r2SCAN+D3(BJ)-ATM run on AgAlS2 [P-4m2], at 1.5 GPa finished: static ε_r = 7.4
DFT (PBEsol) run on Rb₆ICl₅ [P-62m, #189] finished: static ε_r = 5.9
r2SCAN meta-GGA run on SrLa2Te2F4 [I4/mmm], on the lattice of SrLa2Se2F4 (remark: doubtful) finished: static ε_r = 12.1
DFT (PBEsol) run on Zr₅Sn₃O₁₆ [P1, #1] finished: static ε_r = 21.5
r2SCAN meta-GGA run on Ba₃Sc₂Cu₂O₅S₂ [I4/mmm, #139], -1.5% uniaxial deformation along [001] finished: static ε_r = 21.7
DFT (PBEsol) run on Ba₂Bi₂O₂Te₃ [C2/m, #12] (remark: doubtful) finished: static ε_r = 36.1
r2SCAN meta-GGA run on Ba4SeTe3 [Pmmm], at 1.5 GPa finished: static ε_r = 11.6
r2SCAN meta-GGA run on Ag₃TiF₇ [R3m, #160], -1% uniaxial deformation along [11-20] finished: static ε_r = 9.1
r2SCAN meta-GGA run on SrThBr₆ [R-3, #148], (0001) in-plane biaxial strain of -2% finished: static ε_r = 7.5
DFT (PBEsol) run on K₄SeSO₆ [P3m1, #156] finished: static ε_r = 10.9
DFT (PBEsol) run on CdGa₂S₃Se [P1, #1] finished: static ε_r = 9.8
DFT (PBEsol) run on Cs2RbGaF6 [C2/m] finished: static ε_r = 9.7
DFT (PBEsol) run on Li₂CdSiSe₂STe [Cm, #8] finished: static ε_r = 9.1
DFT (PBEsol) run on ScIn3O6 [R3] finished: static ε_r = 14.7
DFT (PBEsol) run on HZO (HfZrO₄) [Pmmn, #59], SL with (m, n) = (2, 2) finished: static ε_r = 68.0; vs experiment: Hf0.5Zr0.5O2 (orthorhombic Pca2_1 (ferroelectric), Pca21): static permittivity 32 (film, 10 nm, 300 K, capacitance-electric field measurement)
DFT (PBEsol) run on AgCd₂AlS₄ [I-42m, #121] (remark: doubtful) finished: static ε_r = 9.2
r2SCAN meta-GGA run on RbSiH2 [C2] finished: static ε_r = 5.4
r2SCAN meta-GGA run on InVO4 [Cmcm], -1.5% biaxial strain in the (100) plane finished: static ε_r = 8.8
DFT (PBEsol) run on CsRbAl₂S₄ [C2, #5], -2% uniaxial deformation along [010] finished: static ε_r = 8.5
DFT (PBEsol) run on tetragonal perovskite PTO (remark: doubtful: two programs disagree under PBEsol) finished: static ε_r = 61.8; vs experiment: static permittivity 200 (ceramic, approximate)
r2SCAN meta-GGA run on CdBe₂S₂Se [Imm2, #44], -0.8% uniaxial deformation along [100] finished: static ε_r = 8.8
r2SCAN meta-GGA run on LiTlSSe [I2₁2₁2₁, #24] finished: static ε_r = 11.8
DFT (PBEsol) run on strontium orthostannate (Sr₂SnO₄) [Cmce, #64] finished: static ε_r = 21.8
DFT (PBEsol) run on CsAuClF2 [C2/m] finished: static ε_r = 5.5
r2SCAN meta-GGA run on antifluorite lithium telluride, -1.5% biaxial (001) strain at constant perpendicular cell length finished: static ε_r = 7.8
r2SCAN meta-GGA run on Al₂Te₄Se [I4/m, #87] finished: static ε_r = 26.0
r2SCAN meta-GGA run on NaICl₂ [P6₃/mmc, #194] finished: static ε_r = 7.2
r2SCAN meta-GGA run on LuBiO₃ [R-3, #148], under 2 GPa finished: static ε_r = 26.9
DFT (PBEsol) run on Lu₂Pb₂O₇ [Fd-3m, #227] (remark: doubtful) finished: static ε_r = 22.9
DFT (PBEsol) run on BaSrZr2O6 [R3] finished: static ε_r = 15.0
DFT (PBEsol) run on NaAg₂InCl₆ [R3, #146], (0001) in-plane biaxial strain of -1.5% finished: static ε_r = 8.7
r2SCAN meta-GGA run on FrLaS₂ [P6₃/mmc, #194] finished: static ε_r = 12.5